Calculated properties

formula, symmetry, case, expt., method, remark, result
NbTi₆N₇, "R3̄m, rhombohedral", -, -, PET-MAD-S 1.6 (machine-learned potential), -, heat of formation -1.87 eV atom⁻¹
Sr2HfZrO6, I4/m, -0.5% biaxial strain in the (001) plane, -, LDA, -, mh* (harmonic average over directions) 2.304 m_0
GaIn₂As₃, "I4̄m2, tetragonal", -, -, LDA, -, minimum optical phonon frequency ω_min at the Γ point (imaginary modes negative) 50.46 cm^-1
InAs, "Pa3̄, cubic", -, "InAs (F-43m): Knoop hardness 3.8 GPa, longitudinal speed of sound 4.28 km/s, transverse speed of sound 2.35 km/s; InAs (zinc blende, F-43m): Debye temperature 247 K", PET-OMAD-S (machine-learned potential), -, empirically estimated Vickers hardness 3.829 GPa; longitudinal sound speed in the polycrystalline material 3.749 km/s; polycrystalline transverse sound velocity 2.032 km/s; θD^el 228.9 K
Hf₂Si₃C₄Ge, "R3m, rhombohedral", -1.5% isotropic strain within the (0001) plane, -, rev-vdW-DF2, -, lattice strain perpendicular to the (0001) planes 0.680 %
W₂SeTe₃, "Imm2, orthorhombic", -, -, rev-vdW-DF2, doubtful, mh* (harmonic average over directions) 0.538 m_0
rhombohedral NdOF, -, -, volume 14.74 Å³/atom (diffraction), PBEsol, -, average volume per atom 14.3 Å3/atom
cubic BiRb₃, -, -, -, PBE, -, computed band gap 0.00 eV